Compound & Space group & System & measured & Method & Calculated minimum direct band gap [eV] \\
\hline
rhombohedral strontium zinc oxide SrZnO2 & R-3m, #166 & (11-20)-oriented surface, film 3.8 angstroms in thickness & SrZnO2 (Pnma): band gap = 3.95 eV (nanostructure, optical absorption edge) & vdW-DF-cx & 3.047 \\
SrTeF6 & C2/m & (010) surface, 9.5 Å film & - & HISS+SOC & 4.830 \\
Li2BaGeO4 & I-42m & (100) surface, 13.4 Å film & - & HSE06 & 4.534 \\
monoclinic BaBiBO4 & C2/m, #12 & - & - & HSE06 & 4.713 \\